Simulation summary

At the PET-OMat-S (machine-learned potential) level, Nb2VRh (space group P4/mmm, No. 123) shows a bulk modulus of 198 GPa.
At the BEEF-vdW level, ZrWGeSi3 (space group P4mm, No. 99) shows a formation energy per atom of -0.24 eV atom⁻¹.
At the rVV10 level, AlGaO2Cl2 (space group Pmm2, No. 25) (using the AlInO2Cl2 cell parameters) shows a min. optical phonon freq. at Γ (imag. as negative) of 89.99 cm-1.
According to vdW-DF-cx, Hg4MgZnSe4Te2 (space group C222, No. 21) has a formation energy per atom of -0.42 eV atom⁻¹.
According to GW (G0W0@r2SCAN), MgZrN2 (space group R-3m, No. 166) ((0001) biaxial strain, ε = +2%) has a theoretical VBM–CBM gap of 1.91 eV.
Experimentally, Mn (I-43m) has a volume of 12.20 Å³/atom (diffraction). At the MEAM (force field) level, Mn (space group Pm-3n, No. 223) shows a V/N of 12.6 Å³/atom.
At the rigid-ion Morse (force field) level, Mg2ZnO3 (space group P-6m2, No. 187) (+2% (0001) biaxial strain, out-of-plane dimension fixed) shows a strain energy per atom of 8.470 meV atom⁻¹ and an average in-plane normal stress (+ tensile, − compressive) of 5.723 GPa.
According to SevenNet-l3i5 (machine-learned potential), W2B3 (space group Imm2, No. 44) has a polycrystalline shear modulus in the Voigt-Reuss-Hill approximation of 115.3 GPa, a Young's modulus (Voigt–Reuss–Hill average) of 309.4 GPa, a Poisson's ratio (Voigt–Reuss–Hill average) of 0.342, a polycrystalline longitudinal elastic wave velocity vl of 5.969 km/s, a polycrystalline transverse sound velocity of 2.928 km/s and an elastic Debye temperature θD of 456.2 K.
At the DFT (r2SCAN) level, YTlS2 (space group R-3m, No. 166) shows a static dielectric constant κ of 23.1.
According to hybrid DFT (HSE06), Rh4Bi4Se3S (space group R3, No. 146) has a theoretical smallest valence-to-conduction band gap at the same k-point of 1.242 eV.
According to SOGGA11, Ca10CuAg (space group I4/mmm, No. 139) has a density of states within about 0.4 eV of the Fermi energy of 1.070 states/eV per atom.
At the DFT (r2SCAN) level, Cd7S4Se3 (space group R3m) (remark: without LO-TO splitting) shows a highest phonon wavenumber at q = 0 (without LO–TO splitting) of 291 cm-1.
When MgSO4 (Pnma) is measured, the volume is 11.35 Å³/atom (293 K, diffraction). At the hybrid DFT (HSE06) level, MgSO4 (space group I-4, No. 82) shows a V/N of 17.6 Å³/atom.
At the PET-MAD-S 1.6+D3(BJ) (machine-learned potential) level, Ca2Ga2Se5 (space group P-3m1, No. 164) (remark: without LO-TO splitting) shows a highest phonon wavenumber at q = 0 (without LO–TO splitting) of 340 cm-1.
At the DFT-PBEsol level, Hf2Sb (space group I4/mmm, No. 139) shows an intrinsic resistivity at 300 K of 36.3 uOhm cm.
At the DFT (r2SCAN) level, GaAl2N3 (space group I4/mmm, No. 139) (5 GPa) shows a volumetric strain of -1.786 %.